Crystal, Symmetry, System, Method, Remark, Result, expt.
Cs2SrSn2Se2S2, C2/m, -, DD-PBE0, -, calculated bandgap energy 1.9 eV, -
GaAl3N2As2, P3m1, -, rMS-RPBEl, -, density of electronic states g(E) within roughly 0.2 eV on either side of the Fermi level 0.112 states/eV per atom, -
Pb4CdSe5, R-3m, -, r2SCAN, doubtful, electron effective mass m* 0.16 m_0, -
Hf3Si4C7, R3m, -, vdW-DF3-opt2, -, heat of formation -0.1 eV per atom, -
CaMg5P4, P-3m1, -, r2SCAN, -, D_calc 2.314 g/cm^3; ⟨dNN⟩ 2.618 Å; a-axis length 4.187 Å; unit cell dimension c 13.49 Å; mean Ca-site bond distance (CN = 6) 2.999 Å, -
Sc3In, P63/mmc, on the lattice of Ti3In, PBEsol, -, density of electronic states g(E) within roughly 0.2 eV on either side of the Fermi level 1.609 states/eV per atom, -
Zr4CN, Cmmm, -, HSEsol, -, density of electronic states g(E) within roughly 0.2 eV on either side of the Fermi level 0.434 states/eV per atom, -
alpha-PbO2-type GeO2, -, -, rigid-ion Morse (force field), -, V/N 9 Å³ per atom, GeO2 (P42/mnm): volume 9.26 Å³/atom (diffraction)
VNiIrPt, Pmmm, -, PBEsol+SOC, -, density of electronic states g(E) within roughly 0.2 eV on either side of the Fermi level 1.089 states/eV per atom; maximum site-projected spin moment 0.438 μ_B; maximum absolute m_orb over all atomic sites 0.019 μ_B, -
ordered Zn0.75Hg0.25Te, R3m, -, PBEsol, -, calculated minimum direct energy gap 0.359 eV, -
GaAl2PAs2, P3m1, -, PBEsol, -, V/N 22 Å³ per atom, -
Mn3Sn, P4mm, -, HSE06, doubtful, V/N 18 Å³ per atom, Mn3Sn (P63/mmc): volume 15.77 Å³/atom (diffraction)